Simulation summary

PBEsol gives BaHfIr₆Si₄ (space group #191) a volume of 16.2 Å³ per atom.
MACE-MPA-0 (machine-learned potential) predicts that Li₂TaVN₄ (space group #12) has a volume of 9.9 Å³ per atom.
Experiment gives unstrained SiC (F-43m) a volume of 10.35 Å³/atom (diffraction). r2SCAN gives 3C-SiC (-1.5% [110] uniaxial strain) a volume of 10.3 Å³ per atom.
PBEsol predicts that FeCo2Pd (space group C2/m) has a volume of 12.0 Å³ per atom.
LDA predicts that Ta₃WS₈ (space group #44) (under biaxial strain of +1.2% in the (010) plane) has a volume of 17.6 Å³ per atom.
Experimentally, CdS (F-43m) has a volume of 24.81 Å³/atom (diffraction). PET-OMAD-S (machine-learned potential) predicts that hawleyite (CdS) has a volume of 24.7 Å³ per atom.
When Ba2NaOsO6 (Fm-3m) is measured, the volume is 14.23 Å³/atom (diffraction). SevenNet-0 (machine-learned potential) predicts that Ba₂NaOsO₆ (space group #225) has a volume of 14.8 Å³ per atom.
LDA predicts that MgPbSSe (space group #160) (under biaxial strain of -0.8% in the (112̄0) plane) has a volume of 22.5 Å³ per atom.
r2SCAN gives Sn₄Ge₂Se₃Te₃ (space group #10) a volume of 28.0 Å³ per atom.
r2SCAN predicts that LiCuCl2 (space group R-3m) (at 12 GPa) has a volume of 14.0 Å³ per atom.
In experiments on CaC2 (P-1), the volume is 16.32 Å³/atom (diffraction). PET-MAD-S 1.6 (machine-learned potential) predicts that CaC₂-I (space group #139) has a volume of 16.2 Å³ per atom.
EAM (force field) predicts that Fe₃Co₃Pt₂ (space group #47) (+0.75% [100] uniaxial strain) has a volume of 11.9 Å³ per atom.
rigid-ion Morse (force field) predicts that ordered Sr₀.₅Ca₀.₅O (space group #166) (-2.4% [0001] uniaxial strain) has a volume of 15.1 Å³ per atom.
rVV10 gives SnPtSe₄ (space group #164) (under biaxial strain of -0.75% in the (0001) plane) a volume of 24.2 Å³ per atom.
rVV10 gives MoSn2Se6 (space group C2/m) (remark: not the ground state) a volume of 25.4 Å³ per atom.
In the lab, Hg2TeO3 (Pma2) at ambient pressure shows a volume of 19.69 Å³/atom (diffraction). MACE-MPA-0+D3(BJ) (machine-learned potential) predicts that Hg₂TeO₃ (space group #28) (under 2 GPa pressure) (remark: doubtful) has a volume of 17.4 Å³ per atom.
As measured, GaBO3 (R-3c) has a volume of 8.53 Å³/atom (100 K, diffraction). PET-OMat-S (machine-learned potential) gives calcite-type GaBO₃ (space group #167) a volume of 8.9 Å³ per atom.
PBEsol+U predicts that RuVO₄ (space group #65) has a volume of 10.0 Å³ per atom.
PET-OMat-S (machine-learned potential) gives ordered Hf₀.₅Zr₀.₅N (space group #187) (-0.8% [11̄00] uniaxial strain) a volume of 11.9 Å³ per atom.
In the lab, unstrained ZnP2O6 (Cc) shows a volume of 13.17 Å³/atom (293 K, diffraction). PET-OMAD-S+D3(BJ) (machine-learned potential) gives ZnP2O6 (space group Cc) (-1% biaxial strain in the (001) plane) a volume of 12.7 Å³ per atom.
SevenNet-0+D3(BJ) (machine-learned potential) gives RbNaBi₂O₄ (space group #5) (remark: doubtful: it relaxed to a cell whose proportions differ from the given one's by over 8%) a volume of 19.1 Å³ per atom.
PET-OMAD-S (machine-learned potential) gives HfTiSi2 (space group Pmn21) (-1.5% biaxial strain in the (001) plane) a volume of 15.3 Å³ per atom.
PET-OMat-S (machine-learned potential) gives Ba₂TiSnO₆ (space group #123) (under biaxial strain of +1.5% in the (001) plane) a volume of 14.2 Å³ per atom.
As measured, NaNCO (R3m) has a volume of 13.93 Å³/atom (diffraction). LDA gives NaNCO (space group R3m) a volume of 12.9 Å³ per atom.